First-principles data

## Cd2GeSe4 in I-4
HSE06 results
calculated band gap Eg: 1.93 eV

## double perovskite La₂MgGeO₆
HSE06 results
calculated band gap Eg: 6.01 eV

## rhombohedral TlCu₃Te₃ in R3̄
HSE06 results
calculated band gap Eg: 0.00 eV

## Sr15PdGe16O48 in I4/mmm, no spin
r²SCANh results
calculated band gap Eg: 1.61 eV

## monoclinic Cd₁₁Zn₄TaTe₁₆ in Cm
HSE06 results
calculated band gap Eg: 0.21 eV

## orthorhombic Zn₃WN₄ in Pmn2₁
HSE06 results
calculated band gap Eg: 3.88 eV
expt.: band gap 4.0 eV (powder, diffuse reflectance)

## cubic PdAsS in P2₁3
r2SCAN results
calculated band gap Eg: 0.00 eV

## triclinic RbCdGeAs₂ in P1̄
DD-r²SCANH with spin-orbit coupling results
calculated band gap Eg: 1.54 eV

## tetragonal Zn₃BeS₄ in I4̄2m
HSE06 results
calculated band gap Eg: 4.05 eV

## hexagonal Nd₅Ge₃N in P6₃/mcm
r2SCAN results
remark: 4f levels left out
calculated band gap Eg: 0.00 eV

## SrB4O7 in Pmn21
an optimally tuned hybrid with spin-orbit coupling results
calculated band gap Eg: 11.01 eV
expt.: optical gap 10.33 eV (orthorhombic Pmn21, optical absorption edge)

## monoclinic Mg₈Cd₁₆Zn₇MoSe₃₂ in C2
HSE06 results
calculated band gap Eg: 0.86 eV

## tetragonal Ba₂₃Sr₈AgO₃₂ in P4/mmm
r²SCAN0 results
calculated band gap Eg: 1.77 eV

## orthorhombic MoIn₁₅As₁₆ in Fmm2
HSE06 results
calculated band gap Eg: 0.00 eV

## monoclinic Bi₄Sb₃S in Pm
r²SCAN+rVV10 results
calculated band gap Eg: 0.00 eV

## Nb₇Ni₆ mu phase
PBEsol results
calculated band gap Eg: 0.00 eV

## triclinic Sr₁₃Ir₂ in P1̄
r2SCAN results
calculated band gap Eg: 0.00 eV

## orthorhombic Sn₁₁ReO₂₄ in Pmmm
HSE06 results
calculated band gap Eg: 1.13 eV

## rhombohedral tricalcium silicate
HSE06 results
calculated band gap Eg: 4.83 eV

## orthorhombic CdGaSbSe in Pca2₁
HSE06 results
calculated band gap Eg: 1.17 eV

## monoclinic tritin tetroxide in P2₁/c
HSE06 results
calculated band gap Eg: 2.76 eV
expt.: Sn3O4 (P21/c): band gap 2.61 eV (nanostructure, diffuse reflectance)

## monoclinic Si₁₆OS₃₁ in C2
B3LYP results
calculated band gap Eg: 4.83 eV

## cubic chromium arsenide in F4̄3m
r²SCAN+rVV10 results
calculated band gap Eg: 0.00 eV
expt.: CrAs (Pnma): band gap 0 eV (a metal, no gap)

## orthorhombic Rh₁₆HfW₇O₄₈ in Fmmm
r2SCAN results
calculated band gap Eg: 0.00 eV

## monoclinic Cu₄Al₇SbO₁₆ in P2/m
PBE0 results
calculated band gap Eg: 1.38 eV

## Sr2GeSe4 in Ama2
HSE06 results
calculated band gap Eg: 2.70 eV
expt.: band gap 2.0 eV (optical)

## monoclinic sodium trititanate in P2₁/m
HSE06 results
calculated band gap Eg: 4.85 eV
expt.: optical gap 3.7 eV (pristine, undoped, UV-vis diffuse reflectance)

## monoclinic strontium gallate in P2₁/c
r2SCAN results
calculated band gap Eg: 3.85 eV
expt.: SrGa2O4 (phase not stated): optical gap 4.7 eV (optical absorption)

## monoclinic iron orthoniobate in P2/c
HSE06 results
calculated band gap Eg: 3.59 eV
expt.: optical gap 2.04 eV (monoclinic, powder, diffuse reflectance)

## hexagonal HfVN₂ in P6₃/mmc
HSE06 results
calculated band gap Eg: 0.94 eV

## cubic silver(I) iodide in F4̄3m
HSE06 results
calculated band gap Eg: 2.50 eV
expt.: band gap 2.8 eV (zincblende)

## monoclinic iron(II) pyrophosphate in P2₁/c
r²SCAN+U results
calculated band gap Eg: 3.43 eV